Simulation summary

Crystal & Space group & Case & Functional & Cell volume per atom [Å³ per atom] & measured \\
\hline
CoO(OH) & Cmc21 & no spin & r2SCAN+U & 8 & CoO(OH) (P63/mmc): volume 7.77 Å³/atom (diffraction) \\
Cs$_2$VF$_6$ & Cmcm, No. 63 & - & r2SCAN meta-GGA & 18 & - \\
Hg3Al2Cl8 & P-1 & - & r2SCAN+D4 & 29 & Hg3Al2Cl8 (P21/c): volume 28.89 Å³/atom (diffraction) \\
Tl$_2$TaWO$_6$ & Imma, No. 74 & - & r2SCAN+U & 15 & - \\